LiCl (space group F-43m); GW (G0W0@PBE); calculated smallest direct gap 8.927 eV; vs experiment: LiCl (rock salt, Fm-3m): band gap = 9.4 eV (mostly low-temperature values)
CdZnS2 (space group No. 115); PBE0@PBE; calculated smallest direct gap 3.134 eV
PbS (space group No. 216); HSE; calculated smallest direct gap 1.806 eV; vs experiment: PbS (rocksalt, Fm-3m): smallest direct gap = 0.41 eV (300 K, direct)
In2Ga2SSe3 (space group No. 156); SCAN; calculated smallest direct gap 0.676 eV
ZrSSe (space group No. 156); rev-vdW-DF2; calculated smallest direct gap 1.215 eV
YTaO4 (space group P-4m2); HSE; calculated smallest direct gap 4.221 eV; vs experiment: YTaO4 (C2/c): optical gap = 5.0 eV (single crystal, absorption edge from Tauc plots of polarized transmittance)
Sr3W2O9 (space group No. 167); HSE06@PBE; calculated smallest direct gap 5.120 eV
KSr2AsI2 (space group No. 187), lattice parameters set to RbSr2AsI2 values; GW (G0W0@LDA); calculated smallest direct gap 1.448 eV
Y2VPO8 (space group No. 119), under biaxial strain of -3% in the (001) plane; LDA; calculated smallest direct gap 3.195 eV
GeSi2N4 (space group No. 6), under biaxial strain of -0.8% in the (001) plane; PBE0@PBE; calculated smallest direct gap 5.968 eV
CsI (space group No. 225), under biaxial strain of +3% in the (001) plane; HSE; calculated smallest direct gap 4.864 eV; vs experiment: unstrained CsI (B2 (CsCl-type), Pm-3m): band gap = 6.3 eV
Na2TeO3 (space group No. 28), [100] axis strained uniaxially by +0.75%; r²SCAN; calculated smallest direct gap 3.587 eV
GeSi15 (space group No. 38), (010) plane strained biaxially by +1.5%, remaining dimensions unchanged; r²SCAN; calculated smallest direct gap 0.811 eV
cubic SrTiO3 (space group No. 221), under biaxial strain of -3% in the (111) plane; PBE0; calculated smallest direct gap 4.217 eV; vs experiment: unstrained SrTiO3 (perovskite, Pm-3m): smallest direct gap = 3.75 eV (ellipsometry)
Pb2SSe (space group No. 59); B3PW91; calculated smallest direct gap 1.426 eV; vs experiment: PbS0.5Se0.5 (alloy, Fm-3m): band gap = 0.33 eV (300 K)
CuAlI4, isolated sheet; GGA-PBE; calculated smallest direct gap 0.779 eV
In2AlAs2P (space group P3m1), at 3 GPa; HSE; calculated smallest direct gap 1.514 eV
cubic perovskite SrHfO3, [110] axis strained uniaxially by -0.8%; HSE06@PBE; calculated smallest direct gap 5.783 eV; vs experiment: SrHfO3 (Pnma): band gap = 6.1 eV (film, spectroscopic ellipsometry)
α-CsPbI3 (space group Pm-3m); PBE0@PBE; calculated smallest direct gap 2.615 eV
ZnTe (space group No. 186); r2SCANh; calculated smallest direct gap 2.531 eV; vs experiment: ZnTe (cubic, F-43m): band gap = 2.26 eV (300 K)
GaTe, isolated sheet; PBE+D3(BJ); calculated smallest direct gap 1.947 eV
Sn2Hf2S7Se (space group P3m1), on the lattice of Sn2Pt2S7Se; LDA (remark: doubtful: the gap is so narrow that the bands may be crossed or inverted); calculated smallest direct gap 0.934 eV
Cd4S3Se (space group No. 215), +2% [110] uniaxial strain, lateral dimensions fixed; HSE06@PBE; calculated smallest direct gap 1.609 eV
HfTiS4 (space group No. 119), (100) plane strained biaxially by +1.5%, remaining dimensions unchanged; HSEsol; calculated smallest direct gap 1.008 eV
InY2AlN4 (space group No. 156), under biaxial strain of -1% in the (0001) plane; HSE06@PBE; calculated smallest direct gap 2.130 eV
K2Na2OI2 (space group No. 139); BLYP; calculated smallest direct gap 1.574 eV
rutile GeO2 (space group P42/mnm), +2% biaxial strain in the (100) plane; revPBE+D3(BJ); calculated smallest direct gap 1.298 eV; vs experiment: unstrained GeO2 (rutile, P42/mnm): band gap = 4.68 eV (10 K, optical absorption)
CuSbS2 (space group No. 62), [001] axis strained uniaxially by +1%; HSE; calculated smallest direct gap 1.911 eV; vs experiment: unstrained CuSbS2 (Pnma): smallest direct gap = 1.45 eV (powder, diffuse reflectance)
InGaP2 (space group P3m1), -0.8% biaxial strain in the (0001) plane; AM05; calculated smallest direct gap 0.538 eV; vs experiment: unstrained Ga0.5In0.5P (alloy, F-43m): band gap = 1.98 eV
AlSb (space group F-43m), -1.5% uniaxial strain along [001]; GW (G0W0@PBE); calculated smallest direct gap 2.311 eV; vs experiment: unstrained AlSb (zincblende, F-43m): smallest direct gap = 2.3 eV (295 K, critical point E0, electroreflectance)
AlNbO4 (space group No. 44), under biaxial strain of +3% in the (001) plane; LDA; calculated smallest direct gap 3.586 eV
MgZnO2 (space group No. 156); HSE03; calculated smallest direct gap 3.060 eV; vs experiment: MgZnO2 (alloy, P63mc): band gap = 4.5 eV (film)